Computed values

formula & space group & functional & result & measured \\
\hline
Ca2Ga3Al5 & P-4m2 & DFT (r2SCAN) & ρ × λ (worst axis) 49.6 ×10⁻¹⁶ Ω m² & - \\
GaNi$_9$Ta$_2$ & P4/mmm & DFT (r2SCAN) & 4p orbital population per Ga atom (occupied states) 2.7; centroid of the occupied Ga 4p PDOS (E$_F$ = 0) -4.56 eV & - \\
nickel chromate (NiCrO$_4$) & C2/m & r2SCAN+U & mean atomic volume 12 Å^3/atom & NiCrO4 (Cmcm): volume = 11.57 Å³/atom (diffraction) \\
WCoBaO$_6$ & C2 & r2SCAN+U & size of the spin moment per cobalt atom with spin-orbit interaction included 1.00 Bohr magnetons & - \\
Pd$_5$LaCaP$_2$ & P4/mmm & DFT (r2SCAN) & imaginary part of the dielectric constant due to interband transitions at 3 eV 9.3; imaginary part of the dielectric constant due to interband transitions at 5 eV 6.6 & - \\
NpHgGeI$_6$ & P312 & r2SCAN+rVV10 & EFG tensor eigenvalue V$_{zz}$ for Ge -0.76 ×10²¹ V/m²; electric field gradient asymmetry η at the germanium nucleus 0.01; size of the Ge NMR quadrupolar coupling C$_Q$ 3.60 MHz; position of the highest-frequency peak in the germanium NQR spectrum 0.601 MHz; EFG tensor eigenvalue V$_{zz}$ for I -23.5 ×10²¹ V/m²; electric field gradient asymmetry η at the iodine nucleus 0.65 & - \\
yttrium(III) carbonate (Y$_2$(CO$_3$)$_3$) & I2$_1$3 & DFT (r2SCAN) & shear modulus μ 31.0 GPa; Young modulus 81.0 GPa; Poisson ratio (ν) 0.30; density 3.13 g/cc; bulk modulus (K) 68.9 GPa; universal elastic anisotropy (A$_U$) 1.8 & - \\
InZnIrRh & F-43m & DFT (r2SCAN) & imaginary part of the dielectric constant due to interband transitions at 0.5 eV 15; imaginary part of the dielectric constant due to interband transitions at 0.75 eV 14; imaginary part of the dielectric constant due to interband transitions at 1 eV 16; imaginary part of the dielectric constant due to interband transitions at 1.25 eV 18; imaginary part of the dielectric constant due to interband transitions at 1.5 eV 18; imaginary part of the dielectric constant due to interband transitions at 2 eV 17 & - \\